First-principles data

[HSE06] NaH (sodium hydride) (Fm-3m, #225), (110) surface plane, 10.2 Å thick layer: calculated band-gap energy = 3.85 eV
[PBEsol] MoSSe, Bi_Mo (next to 4 S and 2 Se) in a sheet, dopant: Bi, 8.33%: calculated gap between the highest occupied and lowest unoccupied levels = 0.076 eV
[r2SCAN+D3(BJ)] GaAl2NAs2 (Imm2, #44), (100) surface plane, 7.6 Å thick layer: ionization potential (IP) = 5.45 eV
[HSE06] Al3As2Sb (Imm2), (100) surface, 6.2 Å film: calculated direct band gap = 0.924 eV
[MACE-MPA-0 (machine-learned potential)] ordered TiMo0.75W0.25CN (P3m1, #156): bulk elastic modulus = 301 GPa
[SevenNet-l3i5 (machine-learned potential)] LaYAl6 (P-6m2, #187), (11-20) surface plane, 16.1 Å thick layer: surface energy = 0.84 J/m^2
[PBEsol] ordered ZnS0.5Te0.5 (P3m1, #156), H_i (q = 0), 36-atom cell, μi = μi(pure element) (remark: doubtful): formation energy = 1.42 eV
[PBEsol] ordered Ga0.6Al0.4As (Cm, #8), (010) surface plane, 4.0 Å thick layer: nearest-neighbor distance averaged over all atoms = 2.407 Å, separation of the film's two opposite outermost atomic planes = 2.551 Å, min. internuclear distance = 2.400 Å
[r2SCAN+D4] In2S3 (indium(III) sulfide) (R-3m, #166), freestanding sheet, 2-layer stack: ionization potential (IP) = 7.09 eV
[PBEsol] marcasite-type ruthenium diphosphide, Va_Ru (q = 0), periodic cell with 24 atoms: calculated gap between the highest occupied and lowest unoccupied levels = 0.000 eV
[PET-OMAD-S (machine-learned potential)] LiAuSn2 (P-3m1, #164): frequency of the lowest Γ-point optical mode (negative values denote imaginary frequencies) = 100.2 cm-1
[vdW-DF] FeCoNi (P2/m, #10): net spin moment = 1.66 μ_B/atom [expt.: Fe0.333Co0.333Ni0.333 (alloy, Fm-3m): saturation moment per atom 1.702 μB (5 K, SQUID magnetometry)]
[optB86b-vdW] Ni3PdSiGe3 (Pm, #6) (remark: doubtful: it includes the strain energy of another functional's geometry): enthalpy of formation = -0.37 eV per atom
[PBEsol] ordered K0.5Na0.5Ta0.5Nb0.5O3 (F-43m, #216): mean electronic dielectric constant ε∞ = 5.838, polarization-averaged long-wavelength refractive index = 2.416, birefringence Δn (ne − no) = 0.000
[PBE] β-diniobium nitride, (11-20) surface plane, 10.5 Å thick layer: density of electronic states g(E) within roughly 0.2 eV on either side of the Fermi level = 0.640 states/eV per atom
[PBE] TiSiO4 (titanium orthosilicate) (Cmmm, #65), Ta_Ti, 1 in every 4 substituted: substitution energy E_sub = 0.78 eV
[PBEsol] NaBiO2 (C2/c, #15), (001) surface plane, 7.2 Å thick layer: E_vac − E_CBM = 3.15 eV
[PBE] PbSn4Se5 (I4/mmm), (100) surface, 4.3 Å film: calculated direct band gap = 1.425 eV
[PBE] InTeI, freestanding sheet: ionization potential (IP) = 6.16 eV
[HSE06@PBE] Zn3CdTeSe3 (R3m): calculated band-gap energy = 1.67 eV
[PBE+D3(BJ)] 1T-TiS2 (P-3m1), under +1.5% of biaxial strain in the (0001) plane: density of electronic states g(E) within roughly 0.4 eV on either side of the Fermi level = 0.207 states/eV per atom
[PET-OMat-S (machine-learned potential)] Li3SbSe3 (R-3, #148): enthalpy of formation = -0.87 eV per atom
[PBE] ordered Si0.5Ge0.5O2 (P-421m, #113), (100) surface plane, 4.4 Å thick layer: nearest-neighbor distance averaged over all atoms = 1.681 Å, separation of the film's two opposite outermost atomic planes = 3.815 Å, min. internuclear distance = 1.632 Å
[RPBE] LaNi2Si2, (100)-oriented film, ~8 Å thick, indexed on the ordered crystal's axes, outermost La replaced by Y: E_vac − EF = 4.16 eV
[PBEsol] SnSi5Ge5C (Pm, #6), Al_Si (site 1 of 5), 1 in every 10 substituted: lattice parameter a = 6.689 Å, b-axis lattice constant = 3.795 Å, cell parameter along the c axis = 9.587 Å, average distance from the dopant site to its 4 nearest neighbors = 2.390 Å, relative change in volume per atom = 0.411 %
[PBE] MnSb4, (110)-oriented film, roughly 8 angstroms thick: lattice parameter a = 5.787 Å, b-axis lattice constant = 6.389 Å, nearest-neighbor distance averaged over all atoms = 2.698 Å, thickness between the outermost atoms = 7.278 Å
[PBEsol] CuNi2O4 (Fd-3m, #227) (remark: doubtful): density of electronic states g(E) within roughly 0.4 eV on either side of the Fermi level = 0.569 states/eV per atom, spin polarization around the Fermi energy = 37.89 %
[PET-OMat-S (machine-learned potential)] PtNi3GeSi (P3m1): modulus of rigidity (Hill average) = 32.36 GPa, E_VRH = 90.55 GPa, elastic stiffness constant C11 = 255.1 GPa, elastic stiffness constant C12 = 194.0 GPa, elastic stiffness constant C13 = 132.7 GPa, elastic stiffness constant C33 = 126.9 GPa
[PET-MAD-S 1.6 (machine-learned potential)] CsRbPtI6 (F-43m): enthalpy of formation = -1.11 eV per atom
[LDA] NiTeSe (P3m1), Cl substituting for Te, 1 in 9: density of electronic states g(E) within roughly 0.4 eV on either side of the Fermi level = 0.503 states/eV per atom
[PBEsol] GdYPt2Bi2 (R3m), Lu substituting for Y, 1 in 4: lattice parameter a = 4.706 Å, cell parameter along the c axis = 23.06 Å, average distance from the dopant site to its 4 nearest neighbors = 2.848 Å, relative change in volume per atom = -0.465 %
[PBE] InP (indium phosphide), (110)-oriented film, thickness of about 8 Å, with substitution of the outermost P by As: ionization potential (IP) = 4.94 eV